1. NaNO2 (Imm2), at 5 GPa: PET-OMat-S (machine-learned potential) atomic volume 12.0 A^3/atom [lab value: NaNO2 (Imm2) at ambient pressure: volume = 13.83 Å³/atom (diffraction)]
2. ScAlN2 (Amm2, No. 38): HSE06 atomic volume 9.9 A^3/atom